| formula | space group | system | method | result | experiment |
|---|---|---|---|---|---|
| Cs2SrF4 | I4/mmm | -1% biaxial strain in the (001) plane | DFT-r2SCAN | calculated electronic band gap 6.55 eV | - |
| NiAs-type chromium monotelluride | - | - | DFT-HSE06 | magnetization M 2.00 μB per atom | saturation moment per atom = 1.15 μB (NiAs-type hexagonal, 2 K, vibrating sample magnetometry) |